Crystal; Symmetry; Case; Functional; Remark; Result; measured
CoSr2Ge; #160; -; optB88-vdW; doubtful: it includes the strain energy of another functional's geometry; formation energy -0.3 eV/atom; -
Ag2SiSTe2; Cmc21; -; PBEsol; -; volume 26 Å³/atom; -
Y2N; P63mc; -; r²SCAN; -; volume 21 Å³/atom; -
Ir7Ni2CoFe2; #35; 2 + 2 superlattice; HSEsol; -; calculated band gap 0.0 eV; -
NpO2F2; -; freestanding sheet, two layers, parallel, O over O; LDA+U; -; magnetic moment 0.2 μB/atom; -
CuO; #131; -; r²SCAN; -; "elastic constant C33 388.1 GPa; elastic constant C44 9.69 GPa; Poisson's ratio (Hill average) 0.431; longitudinal speed of sound in a polycrystal 5.676 km/s; transverse speed of sound in a polycrystal 1.981 km/s; elastic Debye temperature 304.0 K"; CuO (C2/c): Poisson's ratio = 0.31 (polycrystal, measured elastic data extrapolated to full density), Debye temperature = 390 K (calorimetric, low-temperature heat capacity)
B2 Mo0.5W0.5; -; 1 + 1 superlattice; WC; -; elastic Debye temperature 414.6 K; -
Sb2S2Te; -; freestanding sheet, two layers, turned 180°, S over S; LDA; -; electron affinity 5.1 eV; -
Rb2TeSeS4; #1; -; PET-OMAD-S (machine-learned potential); -; formation energy -0.5 eV/atom; -
InScTeSe; #6; 1 + 1 superlattice; BEEF-vdW; -; density of states within about 0.4 eV of the Fermi level 0.512 states/eV per atom; -
AuSrSi; #187; -; WC; -; density of states within about 0.4 eV of the Fermi level 0.549 states/eV per atom; -
GaAuCuLaGe; #44; 1 + 1 superlattice; PBEsol; -; "density of states within about 0.4 eV of the Fermi level 0.374 states/eV per atom; shear modulus (Hill average) 41.88 GPa; Young's modulus (Hill average) 110.7 GPa; highest zone-centre vibration of the computed cell 230.5 cm⁻¹; Poisson's ratio (Hill average) 0.321; longitudinal speed of sound in a polycrystal 4.106 km/s"; -
ErGdB3C2; #47; 2 + 2 superlattice; r²SCAN; -; "density of states within about 0.4 eV of the Fermi level 0.349 states/eV per atom; spin polarisation near the Fermi level -22.96 %; largest spin moment on one atom 6.959 μB"; -
PdNb5; #123; -; r²SCAN; -; density of states within about 0.4 eV of the Fermi level 1.001 states/eV per atom; -
PbSnCa2AsP; #99; 1 + 1 superlattice; PBEsol; -; bulk modulus 46 GPa; -
CdBr2; -; freestanding sheet, two layers, turned 180°, Br over Cd; LDA; -; electron affinity 4.3 eV; -